Calculated properties

LaZr₂Ir₂ (space group #139) by DFT-HSE06 -> average volume per atom 22.7 Å^3/atom
TaSi₂C₃ (space group #156) by HSEsol -> average volume per atom 11.4 Å^3/atom
Ta₂FeCoNi₄ (space group #65) by BEEF-vdW -> average volume per atom 12.5 Å^3/atom
YAuIn5 (space group P4/mmm) by DFT-r2SCAN -> average volume per atom 24.4 Å^3/atom
HgSiF₆ (space group #148) by DFT-HSE06 -> average volume per atom 13.5 Å^3/atom
BaIn₂AgZn (space group #107) by DFT-r2SCAN -> average volume per atom 26.0 Å^3/atom
Sc4Se3STe2 (space group C2), +1% biaxial strain in the (010) plane by PET-MAD-S 1.6+D3(BJ) (machine-learned potential) -> average volume per atom 26.3 Å^3/atom
BaY₃Pd (space group #221) by DFT-PBEsol -> average volume per atom 33.8 Å^3/atom
In₂Ga₂Se₃S (space group #6) by r²SCAN+SOC -> average volume per atom 30.3 Å^3/atom
Ba₂AuBi (space group #225) by PBEsol+D3(BJ) -> average volume per atom 32.8 Å^3/atom
MgZn₂O₃ (space group #36) by DFT-r2SCAN -> average volume per atom 11.8 Å^3/atom
BaZrV₂O₈ (space group #164) by BEEF-vdW -> average volume per atom 17.4 Å^3/atom
Ba₂HfS₄ (space group #139) by DFT (LDA) -> average volume per atom 26.1 Å^3/atom
ZrIrLiAl (space group #216) by DFT (LDA) -> average volume per atom 15.1 Å^3/atom
Ti₃Bi (space group #223) by SCAN+rVV10 -> average volume per atom 18.1 Å^3/atom
α-CuGaO₂, at 10 gigapascals by PET-OMat-S+D3(BJ) (machine-learned potential) -> average volume per atom 10.5 Å^3/atom [experimental value: CuGaO2 (R-3m) at ambient pressure: volume = 11.32 Å³/atom (diffraction)]